Calculations on monoclinic Mo₂Zn₃O₉ [P2₁/m] with HSEsol yield a volume of 14.5 Å³/atom. Experiment gives it a volume of 14.68 Å³/atom (diffraction).